Simulation summary

| formula | space group | system | functional | average volume per atom [A^3/atom] | measured |
|---|---|---|---|---|---|
| BaCaAg4Si4 | Cmmm, No. 65 | - | DFT-PBEsol | 19.8 | - |
| AgAsSe2 | R3m | - | LAK | 23.3 | AgAsSe2 (R-3m): volume = 22.54 Å³/atom (diffraction) |
| HfMoGe | Pnma, No. 62 | +4.5% biaxial strain in the (100) plane | SevenNet-l3i5 (machine-learned potential) | 17.9 | - |
| TiTa3Zr2N6 | R32, No. 155 | - | BLYP | 11.4 | - |